1. Ga7AlSb8 (F-43m): r2SCAN+rVV10 K0 56 GPa
2. Y2MgGeO6 (Pmc21): DFT (r2SCAN) heat of formation -3.09 eV/atom
3. Tl2Si2O7 (C2/m): r2SCAN with spin-orbit coupling r²SCAN spin-splitting energy ΔE at the VBM 0.000 meV, r²SCAN linear spin-splitting constant α_VBM 0.00 eV Å, r2SCAN Rashba fraction of the VBM spin texture 0.00 %, r2SCAN spin splitting at the conduction band minimum 0.000 meV, linear spin-splitting coefficient at the conduction band minimum (r2SCAN) 0.00 eV Å
4. moganite (SiO2), He at an interstitial site: DFT (r2SCAN) interstitial helium binding energy -0.33 eV, ΔV on adding one He atom 9.9 Å3, change in the cell's net magnetic moment due to a single helium interstitial 0.00 μ_B
5. Y2OsIr3 (R-3m), (11-23) surface: DFT (r2SCAN) surface energy σ 2.12 J/m2
6. Cs2SnSe2S (C2/m): r2SCAN+rVV10 volume 37.8 Å³ per atom
7. Fe5CoGe6 (P2/m, No. 10), (1 0 1) slab: DFT (r2SCAN) surface energy σ 1.28 J/m2
8. LaFe2P2 (I4/mmm, No. 139): DFT (r2SCAN) heat of formation -0.92 eV/atom
9. CsHf6O11N (C2/c): DFT (r2SCAN) modulus of elasticity in shear 23 GPa, tensile modulus 58 GPa
10. MgZn3S4 (P-43m, No. 215): hybrid DFT (HSE06) computed energy gap 3.62 eV [measured: Zn0.75Mg0.25S (alloy, P63mc): band gap 3.95 eV (film, 300 K, optical transmission)]
11. BiCu7Sc6O14 (R-3, No. 148): DFT (r2SCAN) net magnetic moment μ 0.00 Bohr magnetons per atom
12. NaBa4B3N6 (Im-3m), (321) surface: DFT (r2SCAN) (remark: may be polar) surface energy σ 0.90 J/m2
13. Ca2MgCl6 (C2/m, No. 12): r2SCAN+rVV10 crystal density 2.30 g/cm^3, cohesive energy 4.14 eV/atom
14. 1T-TiTe2 (P-3m1, No. 164): r2SCAN+D4 crystal density 6.06 g/cm^3, formation energy with respect to competing phases -35 meV/atom, Fermi-level density of states 0.41 per eV per atom [measured: density 6.34 g/cm³ (hexagonal)]
15. β-HfNBr (R-3m, No. 166), C replacing N: the study of a defect (r2SCAN+rVV10, against HSE06's band edges) formation energy of the defect with the Fermi level at mid-gap, under growth conditions that favour it 1.59 eV
16. Tl2WO4 (C2/m, No. 12): hybrid DFT (HSE06) computed energy gap 3.99 eV